At the PBEsol level, EuZn₂P₂ in No. 164 shows a local spin moment on Eu of 6.68 μ_B. In experiments on LuFe2 (Fd-3m), the ordered moment is 1.69 μB (polycrystal, for Fe, 4.2 K, 57Fe spin-echo NMR). According to vdW-DF2, C15 LuFe₂ has a local spin moment on Lu of 0.27 μ_B and a local spin moment on Fe of 1.87 μ_B.